formula	space group	case	method	remark	calculated smallest direct gap [eV]	measured
chalcopyrite-type zinc silicon diphosphide	-	-	RPBE	-	1.394	smallest direct gap 2.96 eV (chalcopyrite, 298 K, at Gamma)
NaAgH₂S₂	Pccm, orthorhombic	-	HSE06	-	3.152	-
MoSSe	P6₃mc, hexagonal	uniaxial strain ∥ [1-100]: +1.6%	GFN1-xTB (tight binding)	doubtful: it relaxed to a cell whose proportions differ from the given one's by over 8%	1.207	-
LaGaO3	Pm-3m	-	GGA-PBE	-	3.615	LaGaO3 (orthorhombic perovskite, Pnma): band gap 4.4 eV
Al₂GaAs₃	I-4m2, tetragonal	ε_biax = +3% in the (110) plane, all other strains zero	SCAN	-	1.198	-
elemental selenium	P3₁21, trigonal	+4.5% (0001) biaxial strain	PBE+D3(BJ)	-	0.960	unstrained Se (P3221): smallest direct gap 1.95 eV (at an unstated temperature)
ordered In₀.₅Ga₀.₅Se	R3m, rhombohedral	-	GGA-PBE	-	0.335	-
Y3Au3Sb4	I-43d	-	GGA-PBEsol	-	0.798	-
K₂SbNbO₆	Pm, monoclinic	under +4.5% shear between [100] and [010]	WC	-	1.581	-
w-boron nitride	-	-1% (10-10) biaxial strain	AM05	-	8.160	BN (hexagonal (layered), P63/mmc): smallest direct gap 6.42 eV (film, 300 K, photocurrent excitation spectroscopy)
GeSi3O8	P3	-1.2% biaxial strain in the (0001) plane	GGA-PBEsol	-	4.788	-
barium titanium oxide	Amm2, orthorhombic	-	GGA-PBEsol	-	2.476	BaTiO3 (P4mm): smallest direct gap 3.05 eV (298 K, optical absorption)